With r2SCAN, we obtain for Be2CdZn2Se5 [R3m, No. 160] a lowest zone-centre optic mode frequency (negative when imaginary) of 34.21 1/cm, an average ε∞ of 6.116 and a static refractive index n(0) averaged over directions of 2.473.

With MS2, we obtain for zinc-blende CuO (-2.4% uniaxial strain along [110]) a DOS near EF (about ±0.2 eV) of 1.139 states/eV per atom and an average Fermi velocity of 2.855 10⁵ m/s.

With HSE06, we obtain for MgZn2Te3 [P-4m2, No. 115] a calculated VBM–CBM gap of 2.45 eV.

Calculations on LiFe2IO6 [R3] (on the lattice of LiNi2IO6) with r2SCAN yield a calculated VBM–CBM gap of 1.40 eV.

With PBEsol+D3(BJ), we obtain for PTeSe [C2/m, No. 12] a DOS near EF (about ±0.2 eV) of 0.140 states/eV per atom.

With HISS, we obtain for Zn4SSe2Te [Pmm2, No. 25] a calculated smallest valence-to-conduction band gap at the same k-point of 2.478 eV.

With HISS, we obtain for MgMnPt4Au2N2 [I4/mmm, No. 139] (remark: not the ground state) a magnetization M of 0.41 μB per atom.

With mTASK, we obtain for CuAu-ordered CuInTe2 a calculated VBM–CBM gap of 0.62 eV. In experiments on CuInTe2 (I-42d), the band gap is 0.98 eV.

With AM05, we obtain for TiNbPtAl5 [Pmm2] a DOS near EF (about ±0.2 eV) of 0.494 states/eV per atom.

Calculations on NaInO2 [R-3m] with r2SCAN+D4 yield an E_f of -1.92 eV/atom.

Calculations on LaYO3 [P3m1] (-1.5% biaxial strain in the (0001) plane) with r2SCAN yield a cell parameter a of 3.744 Å, a cell length c of 6.094 Å, a crystal density of 6.192 g/cc, an average nearest-neighbor distance of 2.320 Å, a minimum first-shell distance around O of 2.213 Å and a maximum distance from O to its first-shell neighbors of 3.140 Å.

With PET-OMat-S+D3(BJ) (machine-learned potential), we obtain for GeSiO4 [Cmmm, No. 65] (+3% shear strain between [001] and [100]) an E_strained − E_unstrained of 5.184 meV atom⁻¹ and a shear stress component of 6.348 GPa.